[MS-B86bl] CoIr4Ru4, film with its surfaces parallel to the (100) planes, around 8 Å in thickness, indices relative to the ordered structure's axes: calculated energy gap = 0.0 eV
[HSE] Al6Cu3Sr2, film with its surfaces parallel to the (10-10) planes, thickness t ≈ 13 Å (ordered-cell indices), Ni substitution at the outermost Cu sites: calculated energy gap = 0.0 eV
[HSE] ordered Cd0.2Zn0.8S in Imm2: calculated energy gap = 2.9 eV [experimental value: Cd0.2Zn0.8S (alloy, F-43m): band gap = 3.25 eV (film, 190 nm, optical absorption)]
[r²SCAN] Ga2Nb3C in P4132, (001) surface, slab thickness = 8.8 Å: calculated energy gap = 0.0 eV
[HSEsol] CoIrCaSi2 in I-4m2: calculated energy gap = 0.0 eV
[r²SCAN] half-Heusler IrZrAs, (110) surface, slab thickness = 17.2 Å: calculated energy gap = 0.0 eV
[PBEsol+DMFT] oP10-chromium tetraboride: calculated energy gap = 0.0 eV
[HSE] Pt2TaSi3 in Pmc21: calculated energy gap = 0.0 eV